Simulation summary

Compound, Symmetry, Case, Method, Remark, Result, experimental value
Ti2NbTa3C6, #5, -, optB88-vdW, -, D(E) averaged from about 0.4 eV below to about 0.4 eV above E_F 0.320 states/eV per atom, -
MoHfCN, #174, at 8 GPa, PW91, -, D(E) averaged from about 0.4 eV below to about 0.4 eV above E_F 0.312 states/eV per atom, -
TaWS4, #164, -, rVV10, doubtful, D(E) averaged from about 0.4 eV below to about 0.4 eV above E_F 0.328 states/eV per atom, -
Ge8Si7C, Cm, -1.6% uniaxial strain along [001], PBE+D3, -, D(E) averaged from about 0.4 eV below to about 0.4 eV above E_F 0.081 states/eV per atom, -
MoW2VS8, #156, at 1 GPa, DFT (PBE), -, D(E) averaged from about 0.4 eV below to about 0.4 eV above E_F 0.155 states/eV per atom; spin polarization near E_F -21.29 %; highest spin moment of any atom 0.822 μB, -
Fe2RbS3, #63, +1.6% uniaxial strain along [100], DFT (PBEsol), -, D(E) averaged from about 0.4 eV below to about 0.4 eV above E_F 0.653 states/eV per atom; spin polarization near E_F -7.39 %; highest spin moment of any atom 0.334 μB, -
TiMo2VTe8, Pm, -3.6% biaxial strain in the (001) plane, r2SCAN+rVV10, -, D(E) averaged from about 0.4 eV below to about 0.4 eV above E_F 0.488 states/eV per atom, -
Sn3Cd3Cu2O8, #99, -, r2SCAN+D3(BJ), -, D(E) averaged from about 0.4 eV below to about 0.4 eV above E_F 0.248 states/eV per atom; spin polarization near E_F -4.64 %; highest spin moment of any atom 0.142 μB, -
SnZr2WS8, #6, at 4 GPa, rev-vdW-DF2, -, D(E) averaged from about 0.4 eV below to about 0.4 eV above E_F 0.252 states/eV per atom, -
Nb2TiWO8, #6, +1% uniaxial strain along [001], DFT (PBE), -, D(E) averaged from about 0.4 eV below to about 0.4 eV above E_F 0.469 states/eV per atom, -
spinel Cr2CuSe4, -, +0.8% uniaxial strain along [001], DFT (PBEsol), -, D(E) averaged from about 0.4 eV below to about 0.4 eV above E_F 0.346 states/eV per atom; spin polarization near E_F 66.99 %; highest spin moment of any atom 2.761 μB; strain energy per atom 0.305 meV atom⁻¹; longitudinal stress in uniaxial tension (+) or compression (−) 0.654 GPa, "unstrained Cr2CuSe4 (Fd-3m): ordered moment = 2.81 μB (for Cr, neutron diffraction)"
Al6AgAuHf4, #12, -, LAK, "doubtful: the average over energy may be far from the value at the Fermi level itself, and can even change the other way", D(E) averaged from about 0.4 eV below to about 0.4 eV above E_F 0.576 states/eV per atom, -
CdSe (cadmium selenide), #225, started as rocksalt, PBE+D3(BJ), doubtful, D(E) averaged from about 0.4 eV below to about 0.4 eV above E_F 0.167 states/eV per atom, -
Ti6AlSiC4, P-6m2, "-2.25% biaxial strain in the (0001) plane, other dimensions held", vdW-DF-C09, -, D(E) averaged from about 0.4 eV below to about 0.4 eV above E_F 0.309 states/eV per atom, -
PbSn3Ge4Si4, #8, -0.5% uniaxial strain along [010], revTPSS, -, D(E) averaged from about 0.4 eV below to about 0.4 eV above E_F 0.065 states/eV per atom, -
δ3-molybdenum mononitride, -, -2% uniaxial strain along [1-100], r2SCAN meta-GGA, "doubtful: the cells may differ in a second way, such as a distortion that only some of them made, so their differences needn't come from the stated change", D(E) averaged from about 0.4 eV below to about 0.4 eV above E_F 0.385 states/eV per atom; strain energy per atom 3.656 meV atom⁻¹; longitudinal stress in uniaxial tension (+) or compression (−) -10.74 GPa, -